Computed values

| crystal | symmetry | system | functional | result | lab value |
|---|---|---|---|---|---|
| ordered Hf0.5Zr0.5SiO4 | #119 | - | DFT (PBEsol) | unit cell dimension a 6.589 Å; c 5.973 Å; ρ 5.812 g/cm³; ⟨dNN⟩ 1.713 Å; mean Si–neighbor distance (4 nearest neighbors) 1.632 Å | - |
| ordered W0.75Mo0.25S2 | #25 | - | PBE+D3(BJ) | unit cell dimension a 3.153 Å; lattice parameter b 12.13 Å; c 5.462 Å | - |
| Sc3AlN4 | C2/m | - | DFT (r2SCAN) | unit cell dimension a 9.789 Å; lattice parameter b 4.449 Å; c 8.826 Å | - |
| Ni3RuPt2 | #12 | - | DFT (PBEsol) | unit cell dimension a 4.596 Å; lattice parameter b 7.959 Å; c 4.422 Å; β (conventional cell) 110.3 degrees | - |
| ScAlIn2O6 | #146 | - | DFT (PBEsol) | unit cell dimension a 5.280 Å; c 14.06 Å; ρ 5.835 g/cm³; ⟨dNN⟩ 1.987 Å; mean In–neighbor distance (6 nearest neighbors) 2.196 Å; mean Al–neighbor distance (6 nearest neighbors) 1.946 Å | - |
| ordered In0.5Al0.5As0.5Sb0.5 | #160 | Se incorporated on the As sublattice, on 1 of 7 sublattice sites | DFT (PBEsol) | unit cell dimension a 4.328 Å; c 21.32 Å; average distance from the impurity site to the 4 nearest atoms 2.703 Å; relative change in mean atomic volume 0.962 % | - |
| AlInGaPSb2 | #4 | - | DFT (r2SCAN) | unit cell dimension a 6.071 Å; lattice parameter b 6.062 Å; c 9.546 Å | - |
| romarchite (tin monoxide) | - | Ga incorporated on the Sn sublattice, on 1 of 16 sublattice sites | r2SCAN+rVV10 | unit cell dimension a 3.758 Å; c 4.709 Å; average distance from the impurity site to the 4 nearest atoms 2.142 Å; relative change in mean atomic volume -2.896 % | - |
| collapsed tetragonal Ca122 | - | - | DFT (PBEsol) | unit cell dimension a 3.936 Å; c 10.20 Å | a = 3.887, c = 11.758 Å (tetragonal ThCr2Si2-type, 300 K, diffraction) |
| potassium trisulfide (K2S3) | #36 | - | DFT (PBE) | unit cell dimension a 7.328 Å; lattice parameter b 10.21 Å; c 7.543 Å; ρ 2.053 g/cm³; ⟨dNN⟩ 2.539 Å; minimum atomic pair distance r_min 2.110 Å | a = 7.309, b = 9.914, c = 7.473 Å (diffraction, on the paper's own axes), density = 2.102 g/cm³ |
| MgCdZnO3 | #156 | Cl incorporated on the O sublattice (site 5 of 6), on 1 of 18 sublattice sites | DFT (PBEsol) | unit cell dimension a 3.350 Å; c 16.75 Å; average distance from the impurity site to the 4 nearest atoms 2.545 Å; relative change in mean atomic volume 3.042 % | - |
| TiPt3Si4 | #6 | As incorporated on the Si sublattice (site 1 of 4), on 1 of 16 sublattice sites | DFT (r2SCAN) | unit cell dimension a 5.543 Å; lattice parameter b 3.589 Å; c 6.206 Å; average distance from the impurity site to the 8 nearest atoms 2.686 Å; relative change in mean atomic volume 0.939 % | - |
| Si4GeC3 | P-43m | N substituting for Ge, 1 in 4 | DFT (PBE) | unit cell dimension a 4.593 Å; average distance from the impurity site to the 4 nearest atoms 1.940 Å; relative change in mean atomic volume -5.803 % | - |
| ordered BiSbS0.5Te2.5 | #12 | - | PBE+D3(BJ) | unit cell dimension a 19.97 Å; lattice parameter b 4.264 Å; c 7.366 Å; ρ 7.100 g/cm³; ⟨dNN⟩ 3.010 Å; β (conventional cell) 96.70 degrees | - |
| ordered Mg0.5Zn0.5O | #6 | - | DFT (r2SCAN) | unit cell dimension a 5.580 Å; lattice parameter b 3.227 Å; c 7.882 Å | - |
| NiS2O8 | #146 | Cl incorporated on the O sublattice (site 4 of 8), on 1 of 24 sublattice sites | DFT (PBEsol) | unit cell dimension a 8.161 Å; c 22.31 Å; average nearest-neighbor distance at the doped site 2.016 Å; relative change in mean atomic volume 5.336 % | - |